DFT results

compound  space group  functional  volume [Å³/atom]  experiment
monoclinic FePdSi<sub>2</sub>  P2<sub>1</sub>  GGA-PBE  12.6  -
tetragonal Cs<sub>2</sub>Li<sub>2</sub>Br<sub>3</sub>Cl  P4mm  PET-OMat-S (machine-learned potential)  33.6  -
Sb4SeS2Te3  Cm  SevenNet-l3i5 (machine-learned potential)  31.6  -
Ge-IV  -  GGA-PBEsol  21.0  Ge (Fd-3m): volume = 22.64 Å³/atom (298 K, diffraction)
hexagonal CaAgAs  P-62m  r²SCAN+rVV10  21.1  volume = 21.32 Å³/atom (diffraction)
MgCd3S4  Pm-3m  r²SCAN  19.8  -
wurtzite GaSb  -  PET-OMAD-S (machine-learned potential)  28.5  -
trigonal Rh<sub>3</sub>Si<sub>2</sub>  P-3m1  MACE-MPA-0 (machine-learned potential)  14.1  -
rhombohedral K<sub>3</sub>LiNb<sub>4</sub>O<sub>12</sub>  R3m  DFT-LDA  12.4  -
monoclinic In<sub>2</sub>Ga<sub>3</sub>ScN<sub>6</sub>  Pm  GGA-PBE  13.7  -
tetragonal NaLiCl<sub>2</sub>  P4/mmm  GGA-PBE  20.5  -
trigonal Pb<sub>3</sub>MgNb<sub>2</sub>O<sub>9</sub>  P-3m1  MACE-MPA-0 (machine-learned potential)  13.7  -